Computed values

α′-Ag3In (Pm-3m, cubic), uniaxially strained by +1% along [111] by DFT (PBEsol) (remark: doubtful: the k-mesh, or the interpolation on it, may be too coarse) => energy relative to the unstrained cell 0.018 meV/atom, uniaxial stress, positive in tension 0.453 GPa
Ge2SSe (I-42d, tetragonal) by PET-OMat-S (machine-learned potential) (remark: doubtful: it relaxed to a cell whose proportions differ from the given one's by over 8%) => energy of formation 0.01 eV per atom
Fe4CoSn (P4/mmm, tetragonal) by DFT (PBEsol) => density of states within about 0.4 eV of the Fermi level 0.924 states/eV per atom, spin polarisation near the Fermi level -12.93 %, highest zone-centre vibration of the computed cell 305.8 cm⁻¹, largest spin moment on one atom 2.637 μB
Cd3Zn2Te5 (Imm2, orthorhombic) by r2SCAN meta-GGA => calculated band gap 1.30 eV [expt.: Zn0.40Cd0.60Te (alloy, F-43m): band gap 1.84 eV (film, 4.5 K, exciton photoluminescence plus binding energy)]
PbAg2S2 (P-3m1, trigonal), keeping the BaAg2S2 lattice by HSE06 hybrid DFT => calculated smallest direct gap 1.176 eV
GaAl4AsSb4 (R3m, rhombohedral), biaxial ε_∥ = -1.5%, (0001) plane by PET-MAD-S 1.6 (machine-learned potential) (remark: without LO-TO splitting) => top optical phonon 361 cm⁻¹
CsIF6 (R-3, rhombohedral), biaxial ε_∥ = +2%, (10-10) plane by GW (G0W0@HSE06) => calculated smallest direct gap 7.454 eV
NaLiSrSiO4 (I-4), -3% biaxial strain in the (001) plane by AM05 => energy relative to the unstrained cell 9.884 meV/atom, mean in-plane stress, positive in tension -4.345 GPa
NiC2N2SeS (Cm) by optB88-vdW => net moment 0.29 μB per atom
ScTaAu8 (P4/m, tetragonal) by DFT (PBEsol) (remark: doubtful) => energy of mixing from TaAu4 and ScAu4 in the I4/m structure -26.10 meV/atom
Zr4N (Pm-3m, cubic) by r2SCAN meta-GGA => density of states within about 0.2 eV of the Fermi level 0.794 states/eV per atom, shear modulus (Hill average) 72.98 GPa, Young's modulus (Hill average) 185.9 GPa, elastic constant C11 208.0 GPa, elastic constant C12 101.7 GPa, elastic constant C44 90.21 GPa
Ta2Al (P63/mmc, hexagonal) by r2SCAN meta-GGA => lowest optical phonon at the zone centre (negative if imaginary) 33.31 cm⁻¹
T′-La2CuO4 (I4/mmm, tetragonal), +3% biaxial strain parallel to (110), zero out-of-plane strain by HISS => density of states within about 0.2 eV of the Fermi level 0.084 states/eV per atom, energy relative to the unstrained cell 26.01 meV/atom, mean in-plane stress, positive in tension 9.148 GPa
MgAg2Al2 (C2/m), at 4.5 GPa by DFT-LDA => calculated band gap 0.00 eV
Cu2CaGeTe4 (I-42m) by DFT (PBEsol) => calculated smallest direct gap 0.651 eV
Cu2SO (Fmmm, orthorhombic) by r2SCAN+D4 => volume 14.0 Å³ per atom